Simulation summary

Task: estimate the PBEsol result for CsK2AsO4 (I-42m).
Answer: compression modulus 34 GPa

Task: estimate the r2SCAN-L result for Nb2PdSi2 (Immm) (uniaxial strain ε = -1.5% along [100]).
Answer: average volume per atom 15.2 Å3/atom

Task: estimate the HSE12s result for Pd2AuAl3 (P4/mmm).
Answer: D(E) averaged from about 0.2 eV below to about 0.2 eV above EF 0.213 states/eV per atom

Task: estimate the PBEsol result for rock-salt barium oxide (Fm-3m) (under biaxial strain of +0.5% in the (001) plane) (remark: doubtful: two programs disagree under PBEsol; without LO-TO splitting).
Answer: highest phonon wavenumber at q = 0 (without LO–TO splitting) 111 cm-1
As measured, unstrained BaO (Fm-3m) has a highest zone-centre phonon of 146 cm⁻¹ (infrared TO mode).

Task: estimate the PBEsol+D3(BJ) result for germanium carbide (GeC) (R-3m) (under biaxial strain of -0.5% in the (0001) plane).
Answer: strain energy 1.163 meV/atom and average in-plane normal stress (+ tensile, − compressive) -2.411 GPa

Task: estimate the MACE-MPA-0 (machine-learned potential) result for Mg2CdZn3O6 (P3m1).
Answer: arithmetic mean of the Voigt and Reuss shear moduli 64.76 GPa, Hill-averaged Young's modulus 170.8 GPa, elastic stiffness coefficient c11 255.3 GPa, elastic stiffness coefficient c12 111.9 GPa, elastic stiffness coefficient c13 100.5 GPa and elastic stiffness coefficient c33 280.5 GPa

Q: What does HSE06 give for ordered RuAl0.75In2.25 (P1) (+2.4% (001) biaxial strain, out-of-plane dimension fixed)?
A: The calculated E_gap is 0.36 eV.

Q: What does PBEsol+DMFT give for antiperovskite Mn3SnN (Pm-3m)?
A: The largest lasting magnetic moment of any d shell in the paramagnetic regime is 3.137 μ_B and the max. instantaneous d moment is 3.397 μ_B.

Task: estimate the PBEsol result for zinc silicon nitride (ZnSiN2) (R-3m) (at a pressure of 2 GPa) (remark: doubtful).
Answer: lattice thermal conductivity in the c direction at 300 K 6.279 W m-1 K-1

Task: estimate the HSE06 result for Mg2CdZnO4 (I-42m) (under biaxial strain of +0.8% in the (001) plane).
Answer: calculated Eg (direct) 2.989 eV

Q: What does r2SCAN+D4 give for Li2RbPSe3S (Cm)?
A: The orientationally averaged effective hole mass (harmonic average) is 1.172 m₀, the maximum phonon frequency at Γ (simulation cell) is 522.9 cm-1 and the energy relative to the composition-weighted average of Li2RbPS4 and Li2RbPSe4 in their I-42m forms is 2.430 meV/atom.

Q: What does HSE06 give for RbSnInBr5Cl (P1)?
A: The compression modulus is 9 GPa.

Q: What does r2SCAN give for W8Hg (I4/mmm)?
A: The volumetric mass density is 18.82 g/cm³, the average nearest-neighbor distance ⟨dNN⟩ is 2.704 Å, the cell parameter a is 9.626 Å, the lattice parameter c is 3.182 Å and the ⟨d⟩ from the W site to its 14 NNs is 2.950 Å.

Q: What does vdW-DF-C09 give for Au2SnS3 (Cc)?
A: The average volume per atom is 22.2 Å3/atom.

Task: estimate the r2SCAN result for CsKWO2F4 (Cm) (under biaxial strain of +3% in the (001) plane) (remark: doubtful: two programs disagree under PBEsol).
Answer: average volume per atom 18.9 Å3/atom

Q: What does HSEsol give for KHIBr (P6_3mc)?
A: The calculated E_gap is 5.06 eV.

Q: What does MACE-MPA-0 (machine-learned potential) give for CaLa2YRu (P4/mmm)?
A: The E_form is -0.17 eV atom⁻¹.

Q: What does PBEsol give for In5N2As3 (I-4m2)?
A: The E_form is 0.03 eV atom⁻¹.

Q: What does HSE06 give for Hf2MoCN2 (Imm2)?
A: The calculated E_gap is 0.00 eV.

Task: estimate the vdW-DF2 result for VNi2Ag (P4/mmm).
Answer: D(E) averaged from about 0.2 eV below to about 0.2 eV above EF 1.099 states/eV per atom

Q: What does PBEsol give for K4HgSb2 (R-3m) (remark: without LO-TO splitting)?
A: The highest phonon wavenumber at q = 0 (without LO–TO splitting) is 189 cm-1.

Q: What does PET-OMat-S (machine-learned potential) give for delafossite InCuO2 (R-3m)?
A: The average volume per atom is 14.2 Å3/atom.
Experiment gives it a volume of 13.60 Å³/atom (diffraction).

Q: What does PET-OMAD-S (machine-learned potential) give for D0c Pt3Al?
A: The average volume per atom is 14.5 Å3/atom.

Q: What does HISS give for Rh2Cu3 (I4/mmm) (at a pressure of 16 GPa) (remark: doubtful: it relaxed to a cell whose proportions differ from the given one's by over 8%)?
A: The D(E) averaged from about 0.2 eV below to about 0.2 eV above EF is 0.376 states/eV per atom, the spin polarization near the Fermi level is -34.32 % and the maximum atom-resolved spin moment is 1.255 μ_B.

Q: What does PBEsol give for Ba2ZrTiO6 (Fm-3m) (uniaxial strain ε = +1.5% along [111])?
A: The average volume per atom is 13.6 Å3/atom.

Q: What does r2SCAN give for ZrCuIn (F-43m) (with the lattice vectors of ZrAuIn) (remark: doubtful: the gap is so narrow that the bands may be crossed or inverted)?
A: The calculated Eg (direct) is 0.115 eV.

Q: What does PBEsol give for Ba2Cu (I4/mmm)?
A: The average volume per atom is 36.9 Å3/atom.

Q: What does PBEsol give for PbHfO3 (R-3)?
A: The total (electronic + ionic) dielectric constant is 16.7.
Experiment gives PbHfO3 (perovskite) a static permittivity of 100.

Q: What does MACE-MPA-0 (machine-learned potential) give for Nb3CuAu2Zn6 (Cmmm)?
A: The average volume per atom is 15.6 Å3/atom.

Task: estimate the PBEsol result for Ca2Au2AsP (P3m1).
Answer: arithmetic mean of the Voigt and Reuss shear moduli 36.32 GPa, Hill-averaged Young's modulus 92.97 GPa, elastic stiffness coefficient c11 171.9 GPa, elastic stiffness coefficient c12 89.85 GPa, elastic stiffness coefficient c13 28.13 GPa and elastic stiffness coefficient c33 77.48 GPa

Q: What does PBEsol give for Mg6Cu2Pd (P-3m1)?
A: The D(E) averaged from about 0.2 eV below to about 0.2 eV above EF is 0.308 states/eV per atom, the arithmetic mean of the Voigt and Reuss shear moduli is 26.79 GPa, the Hill-averaged Young's modulus is 70.17 GPa, the elastic stiffness coefficient c11 is 116.7 GPa, the elastic stiffness coefficient c12 is 51.53 GPa and the elastic stiffness coefficient c13 is 18.92 GPa.

Task: estimate the r2SCAN+SOC result for HfZr4Cu (P4/mmm).
Answer: average volume per atom 21.1 Å3/atom